## Pb₃TiO₅ (lead titanium oxide) in P2₁, point defect Na(Pb)
the study of a defect (r2SCAN, against HSE06's band edges, with one trapped carrier's self-interaction removed) results
defect's formation energy in mid-gap, under the growth that favours it: 0.20 eV

## MgCl₆ (magnesium chloride) in P1̄
HSE06 results
calculated least direct gap: 3.86 eV

## HfZr3N2 in P-3m1
r2SCAN results
shear modulus: 82 GPa
Young's modulus: 210 GPa

## SrPd₂As₂ (strontium palladium arsenide) in I4/mmm
r2SCAN+rVV10 results
density: 7.63 g/cm³
energy above competing phases: -4 meV/atom
cohesive energy: 4.24 eV/atom
states at Fermi level: 0.36 per eV per atom

## Cu2ZnSnTe3Se in P1, (100) surface
r2SCAN+rVV10 results
surface energy: 0.53 J/m2

## intermetallic Ni₃Sn in P6₃/mmc
r2SCAN results
bulk modulus: 187 GPa

## AlGe2Bi in I-42d
r2SCAN+rVV10 results
calculated band gap: 0.00 eV

## Cu8MnAl7O16 in C2/m
r2SCAN, from the elastic constants results
longitudinal sound speed of a polycrystal: 7.48 km/s
shear sound speed of a polycrystal: 3.92 km/s
Debye temperature from the elastic constants: 585 K

## PtTi₃N₂ (platinum titanium nitride) in P6₃/mmc
r2SCAN results
shear modulus: 115 GPa
Young's modulus: 298 GPa

## Al1 C1 F2 Na1 O3 in Imma
r2SCAN results
energy of formation: -2.55 eV/atom

## MnIn15Te8S16 in Cm
HSEsol results
calculated band gap: 0.57 eV

## ordered Mg₀.₂Hg₀.₈Te in I4̄m2, (1110) face
r2SCAN results
adsorption energy of whole H2 in r2SCAN: -0.08 eV

## Ho₂V₂O₇ (holmium vanadium oxide) in Fd3̄m
r2SCAN results
volume: 11.2 Å³/atom

## intermetallic Mn₃Ga₄ in C2/m
r2SCAN results
bulk modulus: 78 GPa

## Y₂ZnS₄ (yttrium zinc sulfide) in Pnma
PBEsol ΔSCF, scaled to measurement results
estimated energy of Ce³⁺'s lowest 4f-5d absorption: 2.73 eV

## As4 Ga3 Ge1 in I4̄2m
r2SCAN+rVV10 results
share of the equilibrium shape on {001}: 5.8 %